Calculated properties

compound, space group, system, functional, remark, result, expt.
Sc₂SeTe₂, #166, "2D sheet, 2L", LDA, -, cleavage energy Ecl 0.27 J/m^2, -
stannite-type copper manganese tin sulfide, -, -, PW91, -, DOS near EF (about ±0.4 eV) 0.137 states/eV per atom; spin polarization P close to the Fermi level 11.07 %; maximum spin magnetic moment on a single atom 4.267 μB, "ordered moment 4.28 μB (for Mn, at 2 K, by neutron diffraction, on a single crystal)"
PbGeO₂, #7, "2D sheet, 2L", rev-vdW-DF2, -, cleavage energy Ecl 0.34 J/m^2, -
SrCaPBr, -, "slab model of the (110) surface, approximately 9 Å thick, indexed in the ordered unit cell, with Zn on the outermost Ca sites", revPBE, -, DOS near EF (about ±0.2 eV) 0.516 states/eV per atom, -
magnesium titanate, #12, "(001) slab, 17.8 Å thick layer", LDA, -, IP 8.39 eV, -
gallium aluminum nitride Ga₃AlN₄, #6, "substitutional Si on the Ga site (SiGa) (site 1 of 3), 1 out of 12", LDA, doubtful: it includes the strain energy of another functional's geometry, substitution energy 0.29 eV, -
calcium hafnium silicide CaHfSi₂, #38, -, LDA, -, unit-cell edge length a 3.673 Å; b-axis lattice constant 3.998 Å; c-axis length 10.14 Å; calculated density 6.126 g/cm^3; nearest-neighbor distance averaged over all atoms 2.590 Å; separation of the closest pair of atoms 2.421 Å, -
Ba2TiNbO6, P4/mmm, -, LDA, doubtful: it includes the strain energy of another functional's geometry, E_form -3.35 eV/atom, -